Y3CuAl5 (P-62m) was studied in PET-MAD-S 1.6 (machine-learned potential), where its single-crystal elastic constant C44 equals 73.07 GPa, its Poisson's ratio from the Hill-averaged bulk and shear moduli equals 0.213, its vL (polycrystal) equals 5.746 km s⁻¹, its transverse wave speed cT in a polycrystalline solid equals 3.470 km s⁻¹ and its elastic Debye temperature θD equals 418.7 K. Within DFT-PBEsol, Ag2Al2STe2Se (C2) is found to have a bulk elastic modulus of 38 GPa. cubic RhVGe (F4̄3m) (on the lattice of VCoGe) was studied in LDA (VWN), where its calculated Eg^dir equals 0.792 eV. orthorhombic Cu₂Ti (Cmcm) was studied in optPBE-vdW, where its atomic volume equals 13.6 Å3/atom. YAl3N4 (R3m) was studied in DFT-PBEsol, where its low-frequency dielectric constant equals 11.7. orthorhombic RuNO₂F₆ (Cmmm) (at 6 GPa) was studied in SevenNet-0+D3(BJ) (machine-learned potential) (remark: without LO-TO splitting), where its top zone-centre optical mode equals 2531 1/cm. Within BEEF-vdW, cubic CaF₂ (Fm3̄m) is found to have an atomic volume of 14.4 Å3/atom. In the lab, it shows a volume of 13.59 Å³/atom (298 K, diffraction). Within LDA (VWN), monoclinic ThK₂I₂Br₄ (C2/m) (remark: doubtful: it includes the strain energy of another functional's geometry) is found to have an energy of mixing ΔE_mix (reference states: K₂ThI₆ and K₂ThBr₆, both in space group P3̄1m) of 0.122 meV per atom.